First-principles data

1. OsO2 in P42/mnm: revPBE+D3 net spin moment 0.0 μB per atom
2. TiS₃ in P2₁/m, monoclinic: LAK formation energy per atom -1.1 eV/atom
3. zircon-type YCrO₄: B3LYP bulk modulus B0 128 GPa [measured: bulk modulus = 136 GPa (zircon, powder, 300 K, high-pressure XRD)]
4. dolomite CaMg(CO3)2 in R-3: rVV10 orientation-averaged shear modulus G 46.4 GPa, Young's modulus (isotropic average) 120 GPa, Poisson coefficient ν in the isotropic approximation 0.293, elastic stiffness coefficient c11 205 GPa, elastic stiffness coefficient c12 70.4 GPa, elastic stiffness coefficient c13 61.7 GPa [measured: shear modulus = 45.72 GPa (trigonal, 298 K, Hill average of single-crystal stiffnesses, ultrasonic pulse), Young's modulus = 116.6 GPa (dolomite), Poisson's ratio = 0.292 (trigonal, 298 K, Hill average of single-crystal stiffnesses, ultrasonic pulse), C11 = 205 GPa (dolomite, 298 K), C12 = 71 GPa (dolomite), C13 = 57.4 GPa (dolomite, 298 K)]
5. perovskite TbScO₃, single point on the r2SCAN geometry: mBJ (remark: 4f levels left out) calculated minimum direct band gap 5.51 eV [measured: TbScO3 (Pnma): band gap = 5.61 eV (film, ellipsometry)]
6. NiO in Fm-3m: DFT-r2SCAN orientation-averaged shear modulus G 101 GPa, Young's modulus (isotropic average) 262 GPa, Poisson coefficient ν in the isotropic approximation 0.299, elastic stiffness coefficient c11 402 GPa, elastic stiffness coefficient c12 126 GPa, elastic stiffness coefficient c13 126 GPa [measured: shear modulus = 90.77 GPa (single crystal, 298 K), Young's modulus = 231.9 GPa (single crystal, 298 K), Poisson's ratio = 0.28 (single crystal, 298 K), C11 = 334 GPa (read from graph), C12 = 125 GPa]
7. YLF (LiYF₄): r²SCAN+D4 compressional wave velocity vp 5.77 km s⁻¹, vT 2.90 km s⁻¹, ΘD 421 K
8. BaCoF4 in Cmc21: DFT-PBEsol static dielectric constant 14
9. LiCu₃TiS₄ in P-43m, cubic: rev-vdW-DF2 cell parameter a 5.468 Å [measured: a = 5.506 Å (single crystal, 293 K, single-crystal X-ray diffraction)]
10. tetragonal Mn₂Sb: RPBE atomic volume 18 A^3/atom [measured: volume = 18.17 Å³/atom (diffraction)]
11. AlSb in F-43m, cubic: B3LYP elastic stiffness coefficient c33 82.0 GPa, elastic stiffness coefficient c44 41.9 GPa, elastic stiffness coefficient c66 41.9 GPa [measured: C44 = 41.55 GPa (sphalerite, 300 K, ultrasonic wave propagation)]
12. TeI4 in I41/amd: optB88-vdW formation energy per atom -0.1 eV/atom [measured: TeI4 (phase not stated): formation enthalpy = -41.1 kJ/mol (average from literature data)]